Computed values

PbZnTe2 (R3m)
functional: rev-vdW-DF2
hole eff. mass (directional harmonic avg.): 0.384 mₑ

BaSrHf2O6 (Amm2)
functional: RPBE
remark: doubtful
hole eff. mass (directional harmonic avg.): 1.295 mₑ

ZnSO4 (F-43m)
functional: r2SCAN+rVV10
remark: doubtful
hole eff. mass (directional harmonic avg.): 7.636 mₑ

SnPbSSe (Pm), -0.75% uniaxial strain parallel to [010]
functional: DFT-LDA
remark: doubtful: the k-points may have missed a band edge, or a crossing of bands
hole eff. mass (directional harmonic avg.): 0.292 mₑ

In2GaN3 (I4/mmm), at the lattice parameters of Sc2GaN3
functional: WC
hole eff. mass (directional harmonic avg.): 0.886 mₑ

chalcopyrite MgSiN2
functional: DFT-LDA
hole eff. mass (directional harmonic avg.): 1.447 mₑ
Hill-averaged shear modulus GH: 96.03 GPa
aggregate Young's modulus Y (VRH): 244.3 GPa
elastic modulus C11: 325.4 GPa
elastic modulus C12: 89.33 GPa
experiment: MgSiN2 (Pna21): shear modulus 113 GPa (powder), Young's modulus 281 GPa (ceramic)

GaAl2As3 (Imm2), at 6 GPa
functional: GLLB-SC
hole eff. mass (directional harmonic avg.): 0.252 mₑ

Mg2SnGeO6 (R3), -0.5% biaxial strain parallel to (0001)
functional: DFT (PBE)
hole eff. mass (directional harmonic avg.): 1.880 mₑ
energy difference ΔE with respect to the unstrained lattice: 0.751 meV/atom
average in-plane normal stress (+ tensile, − compressive): -1.912 GPa

Sr2PbHfO6 (Fm-3m)
functional: DFT (PBEsol)
remark: doubtful
hole eff. mass (directional harmonic avg.): 1.220 mₑ

GeSi3 (Cm), +1.5% uniaxial strain along [100], other dimensions held
functional: DFT (PBEsol)
hole eff. mass (directional harmonic avg.): 0.178 mₑ
energy difference ΔE with respect to the unstrained lattice: 2.496 meV/atom
stress along the uniaxial loading direction (positive for tension): 2.541 GPa

BaPbSn2O6 (I-42m), (001) biaxial strain, ε∥ = +3%, ε⊥ = 0
functional: DFT (PBE)
remark: doubtful
hole eff. mass (directional harmonic avg.): 1.488 mₑ

orthorhombic perovskite BaTiO3
functional: DFT (r2SCAN)
remark: doubtful
hole eff. mass (directional harmonic avg.): 1.206 mₑ